With r²SCAN, we obtain for intermetallic Ti4Al2Bi (P4/nmm, tetragonal) a lead of parallel spins over the best other order of -60 meV per magnetic atom.

Calculations on Cs2AsSe2 (P21/c, monoclinic) with r2SCAN+rVV10 yield a bulk modulus of 14 GPa.

With RPBE, we obtain for intermetallic Au2Hg (Cmcm, orthorhombic) (slab: large) (remark: relaxed again to a b axis 7% longer than its try's) an adsorption energy of OH by RPBE of 1.00 eV and an adsorption energy of OOH by RPBE of 4.32 eV.

With r²SCAN, we obtain for strontium ruthenium oxide (Sr3Ru3O13) (P-1, triclinic) (remark: the magnetic order is undecided) a lead of parallel spins over the best other order of -9 meV per magnetic atom.

Calculations on CsBaBi2Nb3O12 (R32, rhombohedral) with GGA-PBEsol (remark: with most of the surface rearranged) yield a mean surface energy of the equilibrium shape of 0.29 J/m², a share of the equilibrium shape on its main form of face of 49 %, a flatness of the equilibrium shape of 3.08, an elongation of the equilibrium shape of 1, a sphericity of the equilibrium shape of 0.76 and a formation energy of a 5 nm particle of -2.266 eV per atom.

Calculations on Hf10Ga7 (P-31m) with r²SCAN yield a magnetic moment of 0.00 μB/atom.

With r²SCAN, we obtain for V4C3N (Pm-3m, cubic) a magnetic moment of 0.00 μB/atom.

Calculations on NaGaO2 (Pna21) with HSE yield a theoretical least direct gap of 4.69 eV.

Calculations on the (10-14) surface plane of Sc2AsP (R-3m, rhombohedral) with r²SCAN yield a surface energy of 0.78 J/m2.

With r2SCAN+D4, we obtain for lutetium yttrium carbide (Lu2YC) (P63mc, hexagonal) a bulk modulus of 62 GPa.

Calculations on Rb4Ag2H3I4F5 (P1, triclinic) with r2SCAN+rVV10 yield a magnetic moment of 0.00 μB/atom.

Calculations on intermetallic Ta4Rh9Pt7 (Pm, monoclinic) with r²SCAN yield a bulk modulus of 274 GPa.

With r²SCAN, we obtain for the (20-21) surface plane of Ti2GeC MAX phase (P63/mmc, hexagonal) a surface energy of 1.99 J/m2.

Calculations on scandium vanadium oxide (Sc2V5O8) (Immm, orthorhombic) with HSE yield a theoretical least direct gap of 2.64 eV, a density of 4.90 g/cm³ and an energy above competing phases of 70 meV/atom.

Calculations on the (301) surface of MnFe2B (Pnma) with r²SCAN yield a work function of 4.25 eV.

Calculations on yttrium protactinium arsenide (YPaAs2) (I41/amd, tetragonal) with r²SCAN yield a volume of 24.6 Å³/atom.

With r2SCAN+U+rVV10, we obtain for the (0001) surface of Mn(TeO4)(TeO3) (P-3) a semilocal ionisation energy of 5.13 eV and a semilocal electron affinity of 3.46 eV.

With r²SCAN, we obtain for Pd11Ag24Po (Cm, monoclinic) a density of 10.90 g/cm³, an energy above competing phases of 32 meV/atom, a cohesive energy of 3.28 eV/atom and a states at Fermi level of 0.27 per eV per atom.

Calculations on Nb2Co3Ge (P63/mmc) with r²SCAN yield a formation energy of -0.24 eV/atom.

As measured, AgInTe2 (I-42d) has an electronic permittivity of 11.9 (298 K). Calculations on chalcopyrite AgInTe2 with r²SCAN yield an electronic permittivity by r2SCAN of 9.75.

Experiment gives SrCu2O2 (I41/amd) a band gap of 3.3 eV. With B3LYP, we obtain for strontium copper oxide (SrCu2O2) (I41/amd, tetragonal) a theoretical band gap of 3.74 eV.

Calculations on the neutral O vacancy in sodium strontium manganese oxide (NaSr5Mn6O18) (P63, hexagonal) with r²SCAN yield a change of the net moment by a vacancy of 0.00 μB.

In experiments on PbTeO3 (C2/c), the volume is 17.46 Å³/atom (295 K, diffraction). With r²SCAN, we obtain for monoclinic PbTeO3 a volume of 18.2 Å³/atom.

With r²SCAN, we obtain for intermetallic Fe5Pt4Au (P4/nmm, tetragonal) a volume of 14.1 Å³/atom.